DFT results

crystal & symmetry & system & theory & result & experiment \\
\hline
PtSeTe & P3m1 & - & MACE-MPA-0 (machine-learned potential) & volume 24 Å3/atom & - \\
CuPt-ordered In$_{0.5}$Ga$_{0.5}$Sb & - & - & PET-OMAD-S (machine-learned potential) & volume 32 Å3/atom & - \\
CdPb$_3$Se$_2$Sn$_2$Te$_4$ & Cmmm & - & DFT (PBEsol) & volume 30 Å3/atom & - \\
t-O$_2$Zr & - & (100)-oriented surface, film thickness 5.3 Å & DFT (PBE) & ionization potential 4.5 eV & - \\
Ga2TeSe & P3m1 & sheet, 1 layer & HSE06@PBE & calculated minimum vertical band gap 1.927 eV & GaTe0.5Se0.5 (alloy, monoclinic, C2/m): band gap = 1.8 eV (nanostructure, photoluminescence) \\
AsHg$_3$ISe$_4$ & P6$_3$mc & two-dimensional structure, 2-layer stack & HSE06@PBE & calculated minimum vertical band gap 2.055 eV & - \\
D019 Ti3Sn & P63/mmc & - & AM05 & DOS within ~0.2 eV of E$_F$ 1.068 states/eV per atom & - \\
NbO$_5$Ta & Pmc2$_1$ & neutral Nb on the Ta site, 28-atom supercell, referenced to the pure elements & SevenNet-0 (machine-learned potential) & ΔE$_f$ 1.0 eV & - \\